Calculated properties

At the r2SCAN level, Nb3Mn in Cmmm shows a density of states within about 0.2 eV of the Fermi energy of 0.948 states/eV per atom and an average Fermi velocity of 4.140 10⁵ m/s.
According to OFR2, VWCN in P3m1 (-0.8% uniaxial strain along [11-20]) has a density of states within about 0.2 eV of the Fermi energy of 0.191 states/eV per atom and an average Fermi velocity of 2.761 10⁵ m/s.
At the HSE06 level, NiAs-type IrSb (+3.6% uniaxial strain along [1-100], other dimensions held) shows a density of states within about 0.2 eV of the Fermi energy of 0.371 states/eV per atom, an average Fermi velocity of 9.554 10⁵ m/s, a total energy per atom referenced to zero strain of 20.87 meV atom⁻¹ and a σ_uniaxial (tensile > 0) of 9.090 GPa.
At the optB86b-vdW level, YZrAs in P4/nmm shows a density of states within about 0.2 eV of the Fermi energy of 0.892 states/eV per atom.
According to PBEsol, CoAu2CuSn2 in Immm (-0.75% uniaxial strain along [100]) (remark: not the ground state) has a lowest zone-center optical phonon frequency (negative if imaginary) of 51.94 cm-1.
According to r2SCAN, RbTlIn2Cl4 in P2/m (+1.2% biaxial strain in the (010) plane) has a unit cell dimension a of 7.998 angstrom, a cell parameter along the b axis of 4.511 angstrom, a unit-cell parameter c of 8.003 angstrom, a ρ of 4.035 g/cm³, a mean nearest-neighbor separation of 3.218 angstrom and a minimum first-shell distance around In of 3.201 angstrom.
According to SCAN+rVV10, ordered Zr0.5Ti0.5Zn2 in F-43m has a magnetization M of 0.4 Bohr magnetons per atom.
At the MACE-MPA-0 (machine-learned potential) level, ScAlTa2O8 in P2/m shows an isotropic shear modulus μ (Hill approximation) of 102.0 GPa, a Young's modulus (Voigt–Reuss–Hill average) of 261.8 GPa, a VRH Poisson's ratio of 0.283, a speed of sound (longitudinal, polycrystalline) of 7.019 km/s, a transverse wave speed cT in a polycrystalline solid of 3.863 km/s and a θD^el of 570.1 K.
At the r2SCAN level, Cs2Zn2AsP in C2/m shows a formation enthalpy of -0.5 eV atom⁻¹.
According to r2SCAN+SOC, Ca2TlInBr5Cl in P1 has an electron effective mass m* of 1.25 m0.
At the PET-OMAD-S (machine-learned potential) level, CaMoO4 (calcium molybdate) in P4/nbm shows an atomic volume of 13 Å3/atom. Measurements on CaMoO4 (I41/a) find a volume of 12.98 Å³/atom (diffraction).
At the PET-OMat-S (machine-learned potential) level, Co3SiAl2 in P4/mmm (remark: without LO-TO splitting) shows a highest phonon wavenumber at q = 0 (without LO–TO splitting) of 378 cm-1.